Simulation summary

HSE06 run on Ti2Si2O7 (space group C2/m) finished: bulk modulus K at the HSE06 level = 179 GPa, modulus of rigidity from HSE06 = 75 GPa, Young's modulus E from the HSE06 hybrid functional = 198 GPa
r2SCAN run on CaZnSi2As4 (space group I-4) finished: electronic part of the relative permittivity at the r²SCAN level = 10.62
HSE06 run on huttonite (thorium silicate) finished: computed band gap Eg = 6.97 eV
HSE06 run on Ca3Al3N5 (space group P-1) finished: computed band gap Eg = 3.86 eV
r2SCAN run on Ti3Se4 (30-31) surface (space group P63/m), slab: large finished: energy of hydrogen adsorption with the regularized-restored SCAN (r²SCAN) functional = -0.40 eV, energy of nitrogen adsorption with the regularized-restored SCAN (r²SCAN) functional = -0.89 eV, hydrogen adsorption energy minus nitrogen adsorption energy with the r2SCAN meta-GGA functional = 0.494 eV
r2SCAN run on KMg2Cd2As3 (10-14) surface (space group R-3m) (remark: on (10−14), N next to Mg, H to As and Mg) finished: ΔE‡_diss from NH3(g) (r²SCAN) = 0.12 eV, dissociation barrier of adsorbed NH3 (r2SCAN) = 1.11 eV, NH3 dissociation TS energy (r2SCAN) = 0.116 eV
rev-vdW-DF2 run on 2H-tantalum ditelluride finished: atomic volume = 27.0 Å³ per atom; vs measured: TaTe2 (C2/m): volume 26.32 Å³/atom (diffraction)
r2SCAN run on Ga2AlAsSe3 (20-1) surface (space group Cm) finished: E_surf = 0.52 J/m²
a hydrogen-like model (on r2SCAN+rVV10's band mass) run on Sb2Se2S (space group R-3m), Pb substitutional on Sb (PbSb) (remark: a hydrogen-like estimate) finished: acceptor level position above Ev = 0.00 eV, trap depth of the deepest defect level, relative to the nearest band edge = 0.00 eV
a learned potential, on slabs that it relaxed and DFT didn't run on mu-Nb6Fe7 (space group R-3m) finished: average surface energy of the equilibrium crystal shape from slabs relaxed with a machine-learned potential rather than DFT = 3.00 J/m², surface area share of the dominant form in the equilibrium morphology (slabs relaxed by ML potential, not DFT) = 16 %, flatness of the Wulff construction from slabs optimized with a machine-learned interatomic potential and not with DFT = 1.011, elongation of the equilibrium crystal shape from slabs relaxed with a machine-learned potential rather than DFT = 1, Wulff shape sphericity (MLIP-relaxed slabs, no DFT relaxation) = 0.99
r2SCAN run on HfTiN (space group P3m1) finished: density = 9.52 g/cm^3, formation energy ΔEcp relative to the most competing phases = 65 meV/atom, cohesive energy = 6.63 eV per atom, electronic DOS g(EF) = 0.84 per eV per atom
r2SCAN run on BaAu5 (space group P6/mmm) finished: B0 = 92 GPa
r2SCAN+rVV10 run on Cs2MgFe(CN)6 (space group Fm-3m) finished: lowest hole effective mass in any crystal direction = 3.11 m0, effective hole mass mh* along the direction of largest mass = 3.11 m0, energy separation between the VBM and the opposite-spin valence band edge = 0.00 eV, energy separation to the next band at the valence band maximum = 0.00 eV
r2SCAN+U run on Ti6Nb17MoO36 (space group P1) finished: atomic volume = 13.1 Å³ per atom
r2SCAN run on LiIr2Zn4 (space group I4/mmm) finished: density = 10.51 g/cm^3, formation energy ΔEcp relative to the most competing phases = 43 meV/atom, cohesive energy = 3.40 eV per atom, electronic DOS g(EF) = 0.33 per eV per atom
an optimally tuned hybrid with spin-orbit coupling run on SrGa2B2O7 (space group Cmcm) finished: computed band gap Eg = 7.35 eV
r2SCAN+rVV10 run on Ba2CuO3 (space group Immm), neutral O vacancy defect (VO), at the O-rich extreme finished: formation energy = 2.47 eV
r2SCAN+U run on Ca2Mo3O8 (space group P-1) finished: shear elastic modulus = 48 GPa, Young's modulus E = 129 GPa
r2SCAN run on Ca2ZnAs2 (space group Cmc21) finished: atomic volume = 23.7 Å³ per atom
r2SCAN run on Na2CuF4 (10-2) surface (space group P21/c) finished: E_surf = 0.31 J/m²
PET-MAD, by classical dynamics at 300 K run on TiGeSb (space group P4/nmm), temperature: 1600 finished: linear thermal expansion coefficient at 300 K from molecular dynamics with a universal interatomic potential = 14.9 ppm/°C
HSE06 run on Sr7Ag8In(AsO4)8 (space group P1) finished: E_form = -1.61 eV per atom
r2SCAN run on α-dipotassium carbonate finished: E_form = -1.90 eV per atom; vs measured: K2CO3 (P21/c): formation enthalpy -1150.2 kJ/mol (powder, 298.15 K, solution calorimetry)
r2SCAN+rVV10 run on BaAl2Te2Se2 (space group Cccm), (023) surface (remark: may be polar) finished: E_surf = 0.45 J/m²
r2SCAN+rVV10 run on Hg8Zn3RuTe12 (space group P1) finished: atomic volume = 32.2 Å³ per atom
r2SCAN run on SrMn4O8 (space group I4/m) finished: density = 5.28 g/cm^3, formation energy ΔEcp relative to the most competing phases = 63 meV/atom, cohesive energy = 5.11 eV per atom, electronic DOS g(EF) = 0.21 per eV per atom
r2SCAN run on BaNi2Sb2 (space group C2/m) finished: net magnetization = 0.00 μB per atom
r2SCAN+U with 4 eV on Fe run on MnFe3O5 (space group Cmcm), element: O, u: Fe 4 finished: O vacancy formation energy E_vac at the surface = 2.18 eV
r2SCAN run on CePd2As2 (space group I4/mmm), (105) surface finished: E_surf = 0.83 J/m²
r2SCAN run on YHfAs2 (space group R-3m) finished: atomic volume = 21.9 Å³ per atom
r2SCAN+rVV10 run on BiRhTe (space group P213), neutral Te vacancy defect (VTe), at the Te-rich extreme finished: formation energy = 3.40 eV
r2SCAN run on FeCo7 (space group Fm-3m) finished: density = 8.87 g/cm^3, formation energy ΔEcp relative to the most competing phases = 43 meV/atom, cohesive energy = 4.73 eV per atom, electronic DOS g(EF) = 0.60 per eV per atom